According to DFT-r2SCAN, IrB (P-6m2) has an atomic volume of 10.8 Å³ per atom. According to DFT-r2SCAN, the tetragonal Ir7PtBe2Ga6(100) surface (#99) has a surface formation energy of 1.52 J/m^2. According to an optimally tuned hybrid (PBE-based, with a spin-orbit correction), MgHgGe2P4 (I-4) has a calculated difference between the minimum direct gap and the fundamental gap with the optimally tuned hybrid functional of 0.00 eV. According to DFT-r2SCAN, orthorhombic Ta2NbCo3Si3 (#38) has an atomic volume of 13.2 Å³ per atom. According to DFT-r2SCAN, Y2AlCr2F15 (R-3) has a modulus of rigidity of 29 GPa and an E of 57 GPa. At the DFT-r2SCAN level, cubic Zr6PtCd (#210) shows an atomic volume of 21.2 Å³ per atom. According to r²SCAN+D4, triclinic LiB28N28 (#2) has an incompressibility of 147 GPa. According to r²SCAN+rVV10, the tetragonal CdIn2GeN4(103) surface (#121) has a surface formation energy of 1.77 J/m^2. According to r²SCAN+rVV10, tetragonal BaPdS2 (#141) has an atomic volume of 22.9 Å³ per atom. At the DFT-PBEsol level, monoclinic Hf5N4Te4 (#10) shows an incompressibility of 101 GPa. When Be3N2 (Ia-3) is measured, the band gap is 3.8 eV (film, ellipsometry). According to DFT-HSE06, Be3N2 (P63/mmc) has a calculated lowest direct bandgap of 6.17 eV. At the DFT-HSE06 level, triclinic SrSi7P10 (#1) shows a calculated band gap of 1.36 eV. According to DFT-PBEsol, the orthorhombic VPtB3(170) surface (#63) has a surface formation energy of 1.56 J/m^2. At the DFT-r2SCAN level, rhombohedral SrZrN2 (#166) shows a ρ_calc of 5.89 g/cc, an energy relative to competing phases of -85 meV/atom and an energy of cohesion of 5.83 eV atom⁻¹. According to r²SCANh, CuAu-ordered In0.5Ga0.5P (#115) has an atomic volume of 22.8 Å³ per atom. At the DFT-r2SCAN level, trigonal SrMgPI (#156) shows a ΔEf of -1.34 eV atom⁻¹. According to r²SCAN+rVV10, tetragonal NbMoS (#129) has a modulus of rigidity of 73 GPa and an E of 177 GPa. In the lab, PbSnF4 (P4/nmm) shows a density of 6.57 g/cm³ (tetragonal, X-ray density). According to DFT-PBEsol, tetragonal PbSnF4 has a ρ_calc of 6.92 g/cc and an energy relative to competing phases of 17 meV/atom. According to r²SCAN+U, monoclinic Ca14Ti13O38H3(OH) (#6) has an atomic volume of 11.2 Å³ per atom. According to DFT-PBEsol, Hf5PbSnB8 (P3m1) has a magnetization M of 0.00 Bohr magnetons per atom. At the DFT-r2SCAN level, the rhombohedral Sc2ZrRe5(10-14) surface (#166) shows a surface formation energy of 2.77 J/m^2. At the DFT-r2SCAN level, tetragonal La2Zn2O2Te2Se (#119) shows a modulus of rigidity of 34 GPa and an E of 88 GPa. According to DFT-r2SCAN, tetragonal FeCo4ZnSi2 (#123) has an incompressibility of 226 GPa. According to DFT-r2SCAN, rhombohedral KY4Th3As6Te2 (#166) has a modulus of rigidity of 40 GPa and an E of 100 GPa.